Computed values

Experimentally, InP (F-43m) has a volume of 25.27 Å³/atom (diffraction). When InP (space group P-6m2) is calculated with GGA-PBEsol, the volume is 21.1 Å³/atom. We ran BLYP on Zr2Ta2CoIrSi4 (space group C222) (remark: doubtful: it includes the strain energy of another functional's geometry) and found that its formation energy is -0.31 eV/atom.